First-principles data

| Crystal | Space group | Case | Method | Remark | Result | experiment |
|---|---|---|---|---|---|---|
| ordered Cd0.4Zn0.6S0.4Te0.6 (11-20) surface | R3m, rhombohedral | 6.3 Å thick film | HISS | - | theoretical E_gap 2.84 eV | - |
| Sr2MnZnO2S2 | Cm, monoclinic | - | PBEsol | - | maximum spin magnetic moment on a single atom 3.559 μ_B | - |
| ordered K0.5Na0.5RuO3 (001) surface | C2/c, monoclinic | 3.4 Å thick film | r2SCAN | not the ground state; doubtful | ionization potential (IP) 4.42 eV | - |
| TiIrAl3 | Pm-3m, cubic | - | PBEsol+DMFT | - | maximum long-time d-shell magnetic moment in the paramagnetic phase 0.625 μ_B; max. instantaneous d moment 1.756 μ_B | - |
| FePd3Cu | Cmcm, orthorhombic | - | PBEsol+DMFT | - | maximum long-time d-shell magnetic moment in the paramagnetic phase 2.979 μ_B; max. instantaneous d moment 3.085 μ_B | - |
| Sr2PtLi | Cm | - | r2SCAN | - | a-axis lattice constant 7.634 angstrom; unit cell dimension b 4.394 angstrom; unit cell dimension c 8.240 angstrom; mass per unit volume 4.774 g/cm^3; average nearest-neighbor distance ⟨dNN⟩ 2.880 angstrom; average distance from Sr to its 6 nearest neighbors 3.224 angstrom | - |
| Hg3Zn4Te7 | P1, triclinic | Al substitutional on Hg (site 1 of 3), 1 out of 6 | PBEsol | doubtful | substitution energy 0.17 eV | - |
| PdAu3Ag5Sn3 | P3m1, trigonal | In substitutional on Pd, 1 out of 4 | HSE06 | - | density of states within about 0.4 eV of the Fermi energy 0.290 states/eV per atom | - |
| ordered Sn0.4Ge0.6S0.2Te0.8 | Cm, monoclinic | - | PBEsol0 | - | median photon energy hν for optical transitions 3.020 eV | - |
| Sc8CN3S3 | R-3m, rhombohedral | neutral vacant S site, 30-atom cell, chemical potentials of the pure elements | HSE06 | doubtful: it includes the strain energy of another functional's geometry | E_form 4.23 eV | - |
| Sc2Zr2N3 | C2/m | (001) surface, 10.9 Å film | SOGGA | doubtful: it includes the strain energy of another functional's geometry | surface energy γ 2.22 J m⁻² | - |
| Zn7S5Te2 | P1 | As substituting for S (site 3 of 5), 1 in 10 | PET-OMAD-S+D3(BJ) (machine-learned potential) | - | substitution energy 2.26 eV | - |
| MgCuSi | P31m | Ge substituting for Si (next to 6 Cu and 3 Mg), 1 in 9 | PBEsol | - | substitution energy -0.02 eV | - |
| Co2ZrSi2 | I4/mmm | Ag substituting for Zr, 1 in 5 | HSE06 | - | density of states within about 0.4 eV of the Fermi energy 0.286 states/eV per atom | - |
| K2AcLaS4 | P2/m, monoclinic | neutral vacant Ac site, 32-atom cell, chemical potentials of the pure elements | PBEsol | - | E_form 10.20 eV | - |
| PdPS (palladium phosphide sulfide) | Pbcn, orthorhombic | Sb substitutional on S, 1 out of 16 | HSE06+D3(BJ) | - | theoretical largest Eg near the Fermi energy 0.513 eV; theoretical energy separation between the highest filled and lowest empty states 0.000 eV | undoped PdPS (Pbcn): band gap = 1.45 eV |
| gamma-trititanium pentoxide | - | P substitutional on O (site 1 of 3), 1 out of 20 | r2SCAN | - | a-axis lattice constant 10.07 angstrom; unit cell dimension b 5.147 angstrom; unit cell dimension c 7.377 angstrom; average distance from the dopant site to its 4 nearest neighbors 2.290 angstrom; change in average atomic volume 3.978 % | - |
| Ba2Ga3Si | P-6m2 | Sb substituting for Si, 1 in 4 | r2SCAN | - | substitution energy -0.66 eV | - |
| thortveitite-type YDS | - | Pd substitutional on Y, 1 out of 6 | r²SCAN+D3(BJ) | - | total spin magnetic moment of the cell 1 μ_B; maximum spin magnetic moment on a single atom 0.646 μ_B | - |
| ordered CaZn0.5Cd0.5As0.75P0.25 | Pm, monoclinic | - | HSE06 | - | mixing energy relative to Ca2ZnCdP2 and Ca2ZnCdAs2 in the P2/m structure 3.866 meV atom⁻¹ | - |
| vacancy-ordered double perovskite cesium tin(IV) bromide (111) surface | - | 18.7 Å thick film | PBE0@PBE | - | electron affinity χ 4.14 eV | - |
| AuInSn2 (11-20) surface | R3m, rhombohedral | 6.5 Å thick film | LDA | doubtful | density of states within about 0.2 eV of the Fermi energy 0.245 states/eV per atom | - |
| TaNbMoAl9 | Fmm2 | Fe substituting for Al (next to 8 Al, 2 Nb and 2 Ta), 1 in 27 | SevenNet-0 (machine-learned potential) | - | substitution energy 0.28 eV | - |
| RhPtGe | F-43m | (110) surface, 6.1 Å film | r²SCAN+SOC | - | surface energy γ 1.72 J m⁻² | - |
| ZrPdNiSn | F-43m, cubic | neutral vacant Zr site, supercell size: 32 atoms | r2SCAN | - | density of states within about 0.4 eV of the Fermi energy 0.513 states/eV per atom | - |
| V4SnC2Se | P-6m2 | - | SevenNet-l3i5 (machine-learned potential) | - | elastic stiffness constant C44 59.97 GPa; VRH Poisson's ratio 0.345; vL (polycrystal) 5.878 km/s; S-wave velocity of the polycrystalline material 2.860 km/s; θD from elastic constants 406.2 K | - |
| trigonal potassium hexahydridosilicate | - | - | HSE06 | - | theoretical E_gap 2.74 eV | - |
| ordered Mg0.2Cd0.4Hg0.4Te (100) surface | Imm2, orthorhombic | 9.2 Å thick film | r²SCAN+SOC | doubtful: it includes the strain energy of another functional's geometry | surface energy γ 0.23 J m⁻² | - |
| LiMnO4 (lithium permanganate) | Cmcm, orthorhombic | Na substitutional on Li, 1 out of 8 | r2SCAN | - | substitution energy 0.27 eV | - |
| Ag3InTiSe4 | P-43m, cubic | neutral vacant Ag site, 36-atom cell, chemical potentials of the pure elements | MACE-MPA-0 (machine-learned potential) | - | E_form 0.20 eV | - |
| Ca2RhNi3Sb4 | P-4m2, tetragonal | neutral vacant Sb site (site 3 of 3), supercell size: 30 atoms | PBEsol | - | density of states within about 0.4 eV of the Fermi energy 0.605 states/eV per atom | - |
| MgMnIn4S8 | R3m, rhombohedral | - | r2SCAN | - | theoretical E_gap 0.22 eV | - |